Computed values

D022 VNi<sub>3</sub> [I4/mmm] by PBE+D3 → net magnetic moment μ 0.00 μB/atom
LuFe<sub>2</sub>O<sub>4</sub> [R-3m] by vdW-DF2 → a-axis length 3.474 angstrom, c lattice constant 26.045 angstrom [expt.: a = 3.441, c = 25.28 Å (diffraction)]
bixbyite In<sub>2</sub>O<sub>3</sub> by RPBE → K<sub>0</sub> 131 GPa [expt.: bulk modulus 184 GPa (powder, synchrotron XRD in diamond anvil cell at room temperature)]
wurtzite ZnS [P63mc] by MS2 → a-axis length 3.801 angstrom, c lattice constant 6.232 angstrom [expt.: a = 3.811, c = 6.234 Å (wurtzite, artificial material, X-ray diffraction)]
2H-WSe<sub>2</sub> by r²SCAN+D3 → ΔH<sub>f</sub> -0.62 eV/atom [expt.: formation enthalpy -190.2 kJ/mol, or -0.6571 eV/atom (298.15 K, third-law evaluation of vapour pressures at 1173-1423 K, uncertainty 10 kJ/mol, Knudsen effusion)]
Na<sub>3</sub>WO<sub>4</sub>Cl [P4/nmm] by PBE0 → calculated bandgap 7.02 eV
C15 HfMo<sub>2</sub> by revTPSS → volume per atom 17.6 Å3/atom [expt.: volume 18.13 Å³/atom (diffraction)]
C40 TaSi<sub>2</sub> [P6<sub>4</sub>22] by HSEsol → volume per atom 14.2 Å3/atom [expt.: volume 14.47 Å³/atom (diffraction)]
NaLiHSiB3O8 [P21/c] by DFT-r2SCAN → crystal cohesive energy 5.88 eV/atom
tetragonal CsPb2Br5 [I4/mcm] by revPBE+D3 → polycrystalline shear modulus G 9.33 GPa, polycrystalline elastic modulus E 23.1 GPa, polycrystalline Poisson's ratio ν 0.237, elastic stiffness constant C<sub>11</sub> 32.6 GPa, elastic stiffness constant C<sub>12</sub> 19.4 GPa, elastic stiffness constant C<sub>13</sub> 7.6 GPa
CsCl-type YRh by optB86b-vdW → a-axis length 3.404 angstrom [expt.: a = 3.41 Å (CsCl type, 298 K)]
zero-dimensional perovskite Cs<sub>4</sub>PbBr<sub>6</sub> by r²SCAN0 (remark: without LO-TO splitting) → maximum zone-center phonon frequency (no LO-TO splitting) 124 cm-1 [expt.: Cs4PbBr6 (R-3c): highest zone-centre phonon 126 cm⁻¹ (film, Raman spectroscopy)]